Calculated properties

compound, space group, case, theory, remark, top zone-centre optical mode [cm-1], experimental value
Ti2Ga3N5, Imm2, -, r2SCAN, without LO-TO splitting, 684, -
K3TaSeTe3, "R3m, rhombohedral", +1.6% uniaxial strain along [1-100], HSE06, without LO-TO splitting, 285, -
TaMo5, "Cmmm, orthorhombic", "+2% biaxial strain in the (001) plane, other dimensions held", PET-OMAD-S (machine-learned potential), without LO-TO splitting, 241, -
ZrV4W, F-43m, -, MACE-MPA-0 (machine-learned potential), without LO-TO splitting, 280, -
NaB2NbO6, "R-3, rhombohedral", -, r²SCAN+D3(BJ)-ATM, without LO-TO splitting, 1226, -
Ga3AlBP5, "R3m, rhombohedral", -, PBEsol, without LO-TO splitting, 703, -
Pd3Zn, "Pm-3m, cubic", -, PBEsol, without LO-TO splitting, 230, -
LiRuF6, "P312, trigonal", +2% biaxial strain in the (11-20) plane, r2SCAN, without LO-TO splitting, 650, -
SC16 gallium arsenide, -, +2% uniaxial strain along [001], SevenNet-l3i5 (machine-learned potential), without LO-TO splitting, 211, unstrained GaAs (F-43m): highest zone-centre phonon 269 cm⁻¹ (far-infrared ellipsometry)
Sc2N, P63mc, -, HSE12, without LO-TO splitting, 466, -
reidite (ZrSiO4), I41/a, -, rigid-ion Morse (force field), without LO-TO splitting, 919, "highest zone-centre phonon 887 cm⁻¹ (298 K, Raman)"
Au3In, Pm-3m, -, PET-OMat-S (machine-learned potential), without LO-TO splitting, 122, -